Simulation summary

compound	space group	theory	result	experimental value
Li2EuGeS4	I-42m	r2SCANh	lattice parameter a 6.537 Å; unit-cell edge length c 7.719 Å	a = 6.545, c = 7.696 Å (tetragonal, 173 K)
YAH (YAlO3)	-	rev-vdW-DF2	lattice parameter a 3.460 Å; unit-cell edge length c 11.438 Å	a = 3.678, c = 10.52 Å (hexagonal)
C15 TaV2	Fd-3m	revTPSS	lattice parameter a 7.066 Å	a = 7.16 Å (MgCu2 type, neutron diffraction)
KEuGeS4	P2_1	B3LYP	lattice parameter a 6.778 Å; b-axis length 6.913 Å; unit-cell edge length c 8.813 Å; lattice angle β 106.17 deg	-
witherite (BaCO3)	Pnma	r2SCAN+D3	lattice parameter a 6.335 Å; b-axis length 5.323 Å; unit-cell edge length c 8.925 Å	a = 5.31 Å (oP20, on the paper's own axes)
La3Si2	P4/mbm	LDA	lattice parameter a 7.770 Å; unit-cell edge length c 4.325 Å	a = 7.87, c = 4.5 Å
RbTi2(PO4)3	R-3c	PBEsol	lattice parameter a 8.363 Å; unit-cell edge length c 23.584 Å	a = 8.29, c = 23.53 Å (295 K, diffraction)
Li2PbGeS4	I-42m	r2SCAN	lattice parameter a 6.529 Å	a = 6.522, c = 7.76 Å